Compound	Space group	Case	Functional	Remark	Result	experiment
pyrophanite (MnTiO3)	R-3	(0001) surface	r²SCAN	-	IP 4.19 eV	-
R-Nb2O5	No. 12	-	r²SCAN	-	BTE-calculated LTC along the a axis at 300 K using r2SCAN 7.01 W m⁻¹ K⁻¹; b-axis lattice thermal conductivity at 300 K from the Boltzmann transport equation with r2SCAN 10.66 W m⁻¹ K⁻¹; κph ∥ c (300 K, BTE, r2SCAN) 10.44 W m⁻¹ K⁻¹; cutoff MFP giving half of the total lattice thermal conductivity at 300 K by the BTE with the r2SCAN meta-GGA 22.5 nm; average lattice thermal conductivity κL at 300 K without isotope scattering (Boltzmann transport equation, r2SCAN) 9.38 W m⁻¹ K⁻¹; 4ph scattering rate Γ_4ph normalised by the total rate for heat-carrying modes at 300 K (BTE with r2SCAN force constants) 9.4 %	Nb2O5 (amorphous): thermal conductivity 1 W/(m K) (film, 298 K, before heating, picosecond thermoreflectance), thermal conductivity 1.1 W/(m K) (film, 298 K, after heating to 500 C, picosecond thermoreflectance)
perovskite CaMnO3	No. 62	gap: own, wavelength: 589, thickness: 30	r²SCAN with independent particles and r²SCAN's gap, where absorption reaches 1 per μm	by direct transitions alone, 0.12 eV above the indirect gap	E(α = 1 μm⁻¹) 1.50 eV	-
calcite LuBO3	R-3c	(10-14) surface	r²SCAN	-	IP 6.52 eV	-
calcium cadmium selenide (CaCd2Se3)	No. 9	-	r²SCAN	-	ΔEf -1.17 eV/atom	-
scheelite-type SrWO4	-	-	r²SCAN	-	BTE-calculated LTC along the a axis at 300 K using r2SCAN 3.17 W m⁻¹ K⁻¹; b-axis lattice thermal conductivity at 300 K from the Boltzmann transport equation with r2SCAN 3.17 W m⁻¹ K⁻¹; κph ∥ c (300 K, BTE, r2SCAN) 3.02 W m⁻¹ K⁻¹; cutoff MFP giving half of the total lattice thermal conductivity at 300 K by the BTE with the r2SCAN meta-GGA 19.2 nm; average lattice thermal conductivity κL at 300 K without isotope scattering (Boltzmann transport equation, r2SCAN) 3.13 W m⁻¹ K⁻¹; 4ph scattering rate Γ_4ph normalised by the total rate for heat-carrying modes at 300 K (BTE with r2SCAN force constants) 6.1 %	thermal conductivity 3.133 W/(m K) (in the basal plane, 303.15 K, laser flash diffusivity with DSC specific heat), thermal conductivity 2.95 W/(m K) (along c, at 303 K, by the laser flash method, on a single crystal)
SrAl3 intermetallic	No. 194	-	r²SCAN, from the Fermi surface	-	mean intraband plasma frequency 3.99 eV	-
Zr3SiC	No. 63	-	r²SCAN	-	magnetization M 0.00 Bohr magnetons per atom	-
tin vanadium oxide (SnV2O6)	No. 162	(10-12) surface	r²SCAN	-	γ_surf 0.66 J/m2	-
chalcopyrite ZnGeP2	No. 122	carriers: electrons	HSE06	-	min[E_CB2(k) − E_CB1(k)] for k near the CBM (HSE06, up to 5 eV) 0.00 eV	-
manganese iron germanide (Mn2FeGe)	No. 216	(111) surface	r²SCAN	-	γ_surf 1.70 J/m2	-
HfWSi	Pnma	-	r²SCAN	-	width of the hyperbolic energy window 0.00 eV; chroma C* 0.0; L* colour parameter 76; red–green coordinate a* 0.00; b* 0.0; minimum plasma energy over polarizations 2.89 eV	-
Pd2AgBi intermetallic	No. 225	(331) surface	r²SCAN	-	E_vac − EF 4.38 eV	-
HfTi2N2	R-3m	(01-15) surface	r²SCAN	-	γ_surf 1.77 J/m2	-
Ti4GaN2	Cmcm	-	phonons alone in r²SCAN, at 300 K	-	electron λ_mfp (300 K, r2SCAN, any SOC correction applied) 5.4 nm; resistivity due to phonon scattering at 300 K, calculated with the r2SCAN functional and any correction for spin-orbit interaction 35.72 μΩ·cm	-
Ca2Nb2O7	P-1	-	Boltzmann equation in r²SCAN	-	relative coherence contribution to the lattice thermal conductivity at 300 K (BTE, r2SCAN) 27.65 %; lattice thermal conductivity anisotropy κ_max/κ_min at 300 K (r2SCAN) 1.8; smallest principal value of the lattice thermal conductivity tensor at 300 K calculated with the r²SCAN functional 1.68 W m⁻¹ K⁻¹; mean phonon Γ/ω (r2SCAN, 300 K) 3.9 %; directionally averaged lattice thermal conductivity κL at 300 K from the r2SCAN phonon BTE 2.20 W m⁻¹ K⁻¹	-